Benchmark for C6H7ClIN (Pca21)

Volume
- calculated, r²SCAN+rVV10: 13.3 Å³/atom
- lab: 13.69 Å³/atom (123 K, diffraction)